First-principles data

compound, space group, case, functional, remark, result, lab value
TiCrCo4, No. 216, -, MACE-MPA-0 (machine-learned potential), -, isotropic shear modulus μ (Hill approximation) 76.13 GPa; polycrystalline Young's modulus (Hill) 200.5 GPa; c11 264.8 GPa; c12 141.0 GPa; c44 87.41 GPa; Poisson's ratio (Voigt–Reuss–Hill average) 0.317, -
AuNiF4, No. 65, -, r²SCAN, -, "calculated lowest unoccupied minus highest occupied band energy on the Brillouin-zone sampling grid (can exceed the band gap, 0 if smaller than 0.1 eV) 0.00 eV", -
B2 IrAl, No. 221, at 5 GPa, r²SCAN, -, unit cell dimension a 2.975 Å; mass per unit volume 13.82 g/cm3; mean distance to the closest neighbouring atom 2.577 Å; shortest Al nearest-neighbour distance 2.577 Å; longest Al–X distance (X = first-shell neighbor) 2.577 Å; volumetric strain -1.870 %, IrAl (Pm-3m) at ambient pressure: a = 2.983 Å (powder); IrAl (Pm-3m) at ambient pressure: density 13.709 g/cm³ (X-ray)
TaMoCN, R3m, -, GGA-PBEsol, -, formation energy from the elements -0.57 eV/atom, -
Zr2TaNbS4Se4, -, "sheet, +0.75% biaxial strain in its plane", rev-vdW-DF2, doubtful, E_vac − EF 5.49 eV, -
FePtNi2, No. 51, -, PET-OMat-S (machine-learned potential), -, formation energy from the elements -0.15 eV/atom, -
Li2AuAl3O6, No. 12, -, PW91, -, V/N 10.6 Å³/atom, -
CaIrO3, No. 63, "+1.6% biaxial strain in the (001) plane, other dimensions held", PW91, -, mean density of states in a window of roughly ±0.2 eV centred on EF 0.605 states/eV per atom, -
Fe3NiB2, No. 63, +2% biaxial strain in the (001) plane, r²SCAN, -, mean density of states in a window of roughly ±0.4 eV centred on EF 0.490 states/eV per atom; spin polarization ratio near the Fermi energy -42.77 %; maximum atom-resolved spin moment 2.583 μB; E(ε) − E(0) 8.609 meV per atom; mean biaxial stress (tension positive) 7.403 GPa, -
SrMnPb2, No. 129, -, SCAN, -, net spin moment 0.00 μB/atom, -
MoSiC2, No. 156, +2.4% biaxial strain in the (0001) plane, PET-OMat-S (machine-learned potential), -, E(ε) − E(0) 12.97 meV per atom; mean biaxial stress (tension positive) 6.562 GPa, -
Ru4Ge3C, No. 146, -, PET-MAD-S 1.6+D3(BJ) (machine-learned potential), -, bulk modulus 190 GPa, -
NaLaSn2O6, Pmm2, -, LAK, -, calculated electronic band gap 3.02 eV, -
ReTe2, No. 205, -, rev-vdW-DF2, doubtful, mean density of states in a window of roughly ±0.4 eV centred on EF 1.024 states/eV per atom, -
GeBi2Se2Te2, No. 119, -, r²SCAN, -, formation energy from the elements -0.11 eV/atom, -
Ba3Sn2, No. 96, +0.5% uniaxial strain along [001], GGA-PBEsol, -, "E(ε) − E(0) 0.107 meV per atom; uniaxial stress (+ tensile, − compressive) 0.226 GPa", -